First-principles data

Within PBEsol, BaSr2ZnSi2O8 (P-3m1) is found to have a lowest optical phonon at the zone centre (negative if imaginary) of -38.69 cm⁻¹, a mean electronic relative permittivity of 3.552, a long-wavelength refractive index (mean over directions) of 1.885 and a birefringence (extraordinary less ordinary index) of 0.051. NiIn6 (P4/mmm) was studied in BEEF-vdW, where its density of states within about 0.2 eV of the Fermi level equals 0.545 states/eV per atom. Within PBEsol, AgCu (P4/nmm) (remark: doubtful) is found to have a mean Fermi velocity of 9.797 10⁵ m/s. BaCu2O3 (Cmmm) was studied in r²SCAN, where its volume equals 14.9 Å³/atom. MoRu4Co (R3) was studied in BEEF-vdW, where its formation energy equals 0.04 eV/atom. Within r²SCAN, CaCdBi (I4/mmm) is found to have a formation energy of -0.58 eV/atom. silicon carbide (Cmmm) (at 9 GPa) was studied in HSE06+D3(BJ), where its volume equals 13.3 Å³/atom. Experiment gives SiC (24-layer polytype, R3m) at ambient pressure a volume of 10.37 Å³/atom (diffraction). lanthanum yttrium oxide (R-3) was studied in HSE06, where its calculated band gap equals 5.43 eV. Sr2AgP (R-3m) was studied in r²SCAN, where its lowest optical phonon at the zone centre (negative if imaginary) equals 62.96 cm⁻¹, its mean lattice thermal conductivity at 300 K equals 0.877 W/(m K), its lattice thermal conductivity across the c axis at 300 K equals 0.953 W/(m K), its lattice thermal conductivity along the c axis at 300 K equals 0.726 W/(m K) and its mean lattice thermal conductivity at 300 K with a single isotope of each element equals 0.879 W/(m K). NbPtSi (P4/nmm) was studied in HSE06, where its lowest optical phonon at the zone centre (negative if imaginary) equals 38.47 cm⁻¹. SrClBr (P21/m) was studied in PBEsol, where its static dielectric constant equals 6.2. Within LDA, Ga5Al3Sb8 (P3m1) (remark: doubtful: the gap is so narrow that the bands may be inverted) is found to have a hole mass (harmonic mean over directions) of 0.085 m_e. Pt2Ge (I4/mmm) was studied in LAK (remark: doubtful: it includes the strain energy of another functional's geometry), where its formation energy equals -0.45 eV/atom. Within vdW-DF-cx, ZrNi6Al (P4/mmm) (remark: doubtful: it includes the strain energy of another functional's geometry) is found to have a formation energy of -0.47 eV/atom. B3N2Sb (R32) was studied in r2SCAN+rVV10, where its hole mass (harmonic mean over directions) equals 1.500 m_e. CsNaMg2As2 (P4mm) was studied in PET-OMat-S (machine-learned potential), where its bulk modulus equals 20 GPa.